Computed values

We ran DFT (PBEsol) on Zn4S3Se in P-4m2 and found that its lattice constant a is 3.841 angstrom, its unit-cell parameter c is 10.86 angstrom, its ρ is 4.528 g/cm³ and its average nearest-neighbor distance is 2.341 angstrom.
We ran HSE06 hybrid DFT on GaIn2Sc2N5 in R-3m and found that its C33 is 414.8 GPa, its C44 is 93.74 GPa, its Poisson's ratio νH in the Hill approximation is 0.283, its longitudinal acoustic velocity (polycrystalline average) is 7.259 km/s, its isotropic aggregate VS is 3.994 km/s and its ΘD (elastic) is 589.6 K.
When Pd4Ni3Fe2 in C2/m is calculated with PET-OMat-S (machine-learned potential), the atomic volume is 13.2 A^3/atom.
We ran DFT (PBEsol) on Ta4Nb7 in P-1 (at 9 GPa) and found that its atomic volume is 16.8 A^3/atom.
We ran DFT-LDA on HgIn4Se3 in P2/c (at the lattice parameters of In4HgTe3) and found that its density of states N(E) averaged over approximately EF ± 0.4 eV is 0.360 states/eV per atom.
We ran rVV10 on CoRh5 in P-3m1 (remark: doubtful: the k-mesh, or the interpolation on it, may be too coarse) and found that its E_MCA (positive: easy axis, negative: easy plane) is 0.050 meV atom⁻¹ and its MAE per unit volume (positive for easy-axis anisotropy) is 0.567 MJ/m³.
Measurements on unstrained CuScO2 (R-3m) find a volume of 12.75 Å³/atom (diffraction). We ran HSE06 hybrid DFT on delafossite CuScO2 in R-3m (+4.5% (0001) biaxial strain) and found that its atomic volume is 13.7 A^3/atom.
We ran RS-DDH on C22H25Br2NO2S2Ge in P-1 and found that its computed band gap is 3.45 eV.
We ran r2SCANh on CuLiMgSiSTe3 in P1 and found that its computed lowest direct bandgap is 2.132 eV and its median optical excitation energy is 5.731 eV.
When Ta3In2Te6 in R32 is calculated with HSE06 hybrid DFT, the E_form is -0.38 eV atom⁻¹.
When Ni2Co3 in R-3m is calculated with r2SCAN meta-GGA, the density of states N(E) averaged over approximately EF ± 0.2 eV is 0.911 states/eV per atom, the electron spin polarization in an energy window around EF is -71.11 % and the largest atomic spin magnetic moment is 1.941 μB.
We ran PET-OMat-S (machine-learned potential) on Fe9Co2Mn in P4/mmm and found that its C44 is 159.8 GPa, its Poisson's ratio νH in the Hill approximation is -0.126, its longitudinal acoustic velocity (polycrystalline average) is 3.993 km/s, its isotropic aggregate VS is 2.977 km/s and its ΘD (elastic) is 432.4 K.
We ran r2SCAN+D3(BJ) on Nb2LiNaS4 in P-3m1 and found that its me* is 0.59 m_e.
When CdCu7 in Fm-3m (P = 5 GPa) is calculated with optB88-vdW, the computed band gap is 0.00 eV.
We ran HSE06 hybrid DFT on ZrMnO4 in P21/c (at 6 GPa) and found that its magnetic moment per atom is 0.00 Bohr magnetons per atom.
We ran DFT (PBEsol) on Bi2TaYO8 in Cmmm and found that its density of states N(E) averaged over approximately EF ± 0.4 eV is 0.231 states/eV per atom.
When BiPb3O6 in R-3 is calculated with DFT (PBEsol), the E_form is -1.05 eV atom⁻¹.
We ran r2SCAN meta-GGA on TaAlCa2O6 in Fm-3m and found that its me* is 0.79 m_e.
When Ga3Al5Co6 in Pm (Pm atomic arrangement with 50% mixed pairs) is calculated with r2SCAN+rVV10, the computed band gap is 0.00 eV.
We ran r2SCAN+D3(BJ) on C4H8CuN2O4 in P21/c (at 2 GPa) (remark: doubtful) and found that its hole effective mass (harmonic mean over directions) is 3.643 m_e.
We ran vdW-DF-C09 on Ag3RhSr4 in R-3m and found that its density of states N(E) averaged over approximately EF ± 0.2 eV is 0.530 states/eV per atom.
We ran HSE06 hybrid DFT on Cr2MoSe4Te2 in P3m1 (remark: not the ground state; doubtful) and found that its computed band gap is 0.00 eV.
When In6AgZnAu4Y4Sr2 in Imm2 (at the lattice parameters of Ca2Y4Au4ZnAgIn6) is calculated with HISS, the computed band gap is 0.00 eV.
When CdAu2SiSeTe3 in P1 is calculated with DFT (PBEsol), the me* is 0.32 m_e.
When HfScNO2 in I2_12_12_1 (+2% (001) biaxial strain) is calculated with MACE-MPA-0 (machine-learned potential), the strain-induced change in total energy is 11.91 meV atom⁻¹ and the mean biaxial stress (tension positive) is 7.567 GPa.
We ran EAM (force field) on Al3CuCo2 in P3m1 and found that its bulk modulus B0 is 81 GPa.
When WSi2 in Pnma is calculated with DFT-LDA, the density of states N(E) averaged over approximately EF ± 0.4 eV is 0.104 states/eV per atom.
When AuMn4Ta in F-43m is calculated with vdW-DF-C09, the density of states N(E) averaged over approximately EF ± 0.2 eV is 1.291 states/eV per atom, the electron spin polarization in an energy window around EF is 46.08 % and the largest atomic spin magnetic moment is 0.371 μB.
When C10H8I2N2Pt in C2/c (P = 2 GPa) is calculated with DFT-LDA, the hole effective mass (harmonic mean over directions) is 2.302 m_e.
When Ta6NbWC4N4 in Fmm2 (+2% uniaxial strain along [010]) is calculated with PET-OMat-S (machine-learned potential), the strain-induced change in total energy is 7.058 meV atom⁻¹ and the uniaxial tensile stress (negative in compression) is 9.985 GPa.
We ran vdW-DF-C09 on PbNbAs in P4/nmm and found that its atomic volume is 21.4 A^3/atom.
We ran r2SCAN+D3(BJ) on OsO2F4 in P6_1 (+0.5% (0001) biaxial strain) and found that its strain-induced change in total energy is 0.065 meV atom⁻¹ and its mean biaxial stress (tension positive) is 0.184 GPa.